DFT results

Formula, Space group, Method, Result
Pd6P(101), #123, r2SCAN, E_surf 1.52 J/m^2
SnBa2P2, #62, r²SCAN+rVV10, density 4.35 g/cc; ΔE vs. competing phases 86 meV atom⁻¹; cohesive energy 3.97 eV per atom
NbAu3Te4, #215, r²SCAN+rVV10, V/N 29.9 Å³/atom
GaLaCs2S4, #5, HSE06, computed energy gap 3.47 eV
V5Mg3B12, #25, r2SCAN, computed energy gap 0.00 eV
OsRe, #51, PBE, density 21.44 g/cc; cohesive energy 8.22 eV per atom; total DOS at the Fermi energy 0.69 per eV per atom
Zr3N4, P63/m, r2SCAN, heat of formation -1.68 eV per atom
Al3SiCN3, P3m1, r2SCAN, density 3.26 g/cc; ΔE vs. competing phases 25 meV atom⁻¹; cohesive energy 5.96 eV per atom
Ca(PF6)F, P-1, a calculation of Ce³⁺'s light (PBEsol ΔSCF and a learned potential's force constants), spectral width of each of the two Ce³⁺ luminescence bands at T = 300 K 183 meV
Hf8N9, #166, r2SCAN, magnetic moment 0.00 μB/atom
"CdTe–50% ZnTe solid solution with 10^18.2 cm⁻³ As doping, grown at 700 °C (anion share 0.1)", -, r²SCAN, log₁₀ of the hole density in cm⁻³ 18.04; acceptor level measured from the valence-band edge 0.0482 eV; compensating charge density (log10 of the value in cm⁻³) 13.03; supersaturation expressed as a chemical potential difference -0.655 eV
ReMoAlO8, #2, r2SCAN, V/N 14.3 Å³/atom
lead chloride iodide (PbICl), #129, r²SCAN+rVV10, magnetic moment 0.00 μB/atom
ZrSiS4(010), #2, r²SCAN+rVV10, E_surf 0.27 J/m^2
IrBaSi(001), #129, PBE, work function φ 2.24 eV
delafossite CuYO2, #166, r²SCAN+rVV10, density 5.05 g/cc; ΔE vs. competing phases 36 meV atom⁻¹; cohesive energy 6.16 eV per atom